Ga4AlBAs6 (P3m1), -2% biaxial strain in the (11-20) plane / vdW-DF2 / volume per atom: 23.3 A^3/atom
HgO (mercury oxide) (P3_221, No. 154), uniaxial strain ε = -1% along [11-20] / PET-OMAD-S+D3(BJ) (machine-learned potential) / volume per atom: 15.3 A^3/atom; vs measured: unstrained HgO (Imm2): volume 16.13 Å³/atom (diffraction)